First-principles data

With DFT (PBEsol), we obtain for CeS2 (P4/nmm) a volume of 20.1 Å³/atom. In experiments on CeS2 (Pnma), the volume is 22.42 Å³/atom (diffraction). With DFT (PBEsol), we obtain for a neutral vacancy on the O sublattice (V_O) (4-fold site) in Pt2PdSrO6 (Cmmm) (simulation box of 30 atoms) a density of states within about 0.4 eV of the Fermi level of 0.199 states/eV per atom. With DFT (PBEsol), we obtain for Bi substituting for Te in Cu3NbS2Te2 (Cmm2) (1 in 8) a substitution energy of 1.68 eV. Calculations on AlZnPdTi (110) (F-43m) (slab thickness = 6.5 Å) with optB86b-vdW yield a density of states within about 0.2 eV of the Fermi level of 0.728 states/eV per atom. Calculations on Au3AgK4C8 (Fmmm) with DFT (PBEsol) (remark: doubtful) yield a hole mass (harmonic mean over directions) of 0.645 m_e. With BEEF-vdW, we obtain for TaScO4 (Pnc2) an onset of strong absorption (10 per μm) of 4.240 eV, a reflectance at 589 nm of 16.72 %, a refractive index at 589 nm of 2.384, an extinction coefficient at 589 nm of 0.000, a refractive index at 193 nm of 1.909 and an extinction coefficient at 193 nm of 1.677. With PET-OMAD-S (machine-learned potential), we obtain for RhAsTe (P2_13) a shear modulus (Hill average) of 65.89 GPa, a Young's modulus (Hill average) of 167.6 GPa, an elastic constant C11 of 235.2 GPa, an elastic constant C12 of 66.34 GPa, an elastic constant C44 of 55.78 GPa and a Poisson's ratio (Hill average) of 0.272. Calculations on a (001) film of PtCa2As2 (~10 Å thick, indexed on the ordered crystal's axes, outermost As replaced by Bi) with SG4 yield a work function of 4.31 eV. With r2SCAN+SOC, we obtain for an Al dopant on a Ru site (Al_Ru) in RuB2 (Pmmn) (1 in every 8 substituted) a density of states within about 0.4 eV of the Fermi level of 0.253 states/eV per atom. With DFT (PBEsol), we obtain for GaCoFeRu (F-43m) an elastic constant C44 of 128.2 GPa, a largest spin moment on one atom of 2.737 μB and a Poisson's ratio (Hill average) of 0.326. Calculations on AlMoV2 (Ama2) with HSE06 hybrid DFT yield a calculated band gap of 0.00 eV. With HSE06 hybrid DFT, we obtain for a Sc dopant on a Ca site (Sc_Ca) (10-fold site) in Pt2Ca5 (P-1) (1 in every 20 substituted) (remark: doubtful: it includes the strain energy of another functional's geometry) a substitution energy of 0.17 eV. With HSE06 hybrid DFT, we obtain for RuTiSi (Pnma) a calculated band gap of 0.00 eV. Calculations on Cr2MnAg2S6 (010) (C2/m) (slab thickness = 15.4 Å) with HISS yield a net magnetic moment of 0.82 μB/atom. Calculations on Mo2Nb6Ta (100) (C2/m) (slab thickness = 9.7 Å) with r2SCAN+SOC yield a work function of 3.77 eV. With CHGNet 0.3.0 (machine-learned potential), we obtain for In2NAs (110) (Pmc2_1) (slab thickness = 6.7 Å) a surface energy of 0.20 J/m2.